formula	symmetry	case	method	calculated minimum direct band gap [eV]	measured
tetragonal lead(II) titanate	-	-1.6% uniaxial strain along [001]	PW91	2.953	-
Ba$_{4}$PbSn$_{5}$O$_{15}$	P4/mmm	+6.75% shear strain between [100] and [001]	LDA	1.546	-
Si (elemental silicon)	-	-	GW (G0W0@PBE)	3.171	smallest direct gap 3.34 eV (at zone centre)
CsKH$_{6}$SnO$_{6}$	R3	-	HSE06@PBE	5.527	-
LiAuI$_{4}$	P2$_{1}$/c	+1.5% biaxial strain in the (001) plane, other dimensions held	HSE06@PBE	1.182	-
epsilon-bismuth sesquioxide	-	-	HSE03	3.036	Bi2O3 (β, tetragonal, P-421c): band gap 2.58 eV
Mg$_{3}$Ti$_{2}$O$_{7}$	Cmc2$_{1}$	+1.2% biaxial strain in the (001) plane	GGA-PBEsol	2.905	-
YSc$_{4}$In$_{3}$N$_{8}$	Pm	+1% biaxial strain in the (001) plane	HSE	2.299	-
AgNO$_{3}$ (lunar caustic)	R$\bar{3}$c	-	GGA-PBE	1.878	-
Ba$_{2}$CaTi$_{3}$O$_{9}$	P4/mmm	-	GGA-PBE	2.009	-
Li$_{2}$Sn$_{2}$O$_{5}$	Ccc2	+1% uniaxial strain along [010]	HSE06@PBE	3.557	-
Li$_{6}$NI$_{3}$	I4/m	-	GGA-PBE	2.640	-
GeSnS$_{2}$Se$_{2}$	-	free-standing 2D crystal	HSE	1.327	-
SiO$_{2}$ (silicon(IV) oxide)	I4$_{1}$/amd	-	GGA-PBE	6.489	SiO2 (P42/mnm): optical gap 8.75 eV (single crystal, 290 K, optical absorption threshold)
K$_{3}$P (tripotassium phosphide)	P6$_{3}$/mmc	+3.6% shear strain between [1-100] and [0001]	LDA	0.475	-
hexagonal yttrium sesquioxide	P$\bar{3}$m1	-	GW (G0W0@PBE)	5.705	Y2O3 (Ia-3): band gap 5.6 eV (approximate)